Crystal, Space group, Case, Method, Result, experiment
orthorhombic B₄PAsSb₂, Amm2, "biaxial ε∥ = +0.75%, (010) plane", B3LYP, calculated lowest direct band-gap energy E_dir 2.001 eV, -
rhombohedral Ga₄HgSb₄Te, R3m, "ε_[112̄0] = -1%, uniaxial", HSE06, calculated lowest direct band-gap energy E_dir 0.473 eV; strain energy 0.753 meV atom⁻¹; longitudinal stress in uniaxial tension (+) or compression (−) -0.807 GPa, -
trigonal PtCsRbC₂, P3m1, -, GW (G0W0 from r2SCAN), calculated lowest direct band-gap energy E_dir 1.993 eV, -
orthorhombic Al₂GaN₃, Imm2, -, GW (G0W0 from r2SCAN), calculated lowest direct band-gap energy E_dir 4.865 eV, "Al2GaN3 (alloy, P63mc): band gap 4.87 eV (film, optical transmittance and reflectance)"
trigonal CdS, P3₂21, in the unit cell of HgS, optB86b-vdW, calculated lowest direct band-gap energy E_dir 0.521 eV, unstrained CdS (P63mc): band gap 2.4 eV (295 K)
ZrTiSnS6, Cm, -, BEEF-vdW, calculated lowest direct band-gap energy E_dir 0.963 eV, -
Cu2SiSe2Te, Imm2, -, r²SCAN, calculated lowest direct band-gap energy E_dir 0.515 eV, -
orthorhombic Hg₂MgSe₂Te, Imm2, -, HSE06, calculated lowest direct band-gap energy E_dir 0.870 eV, -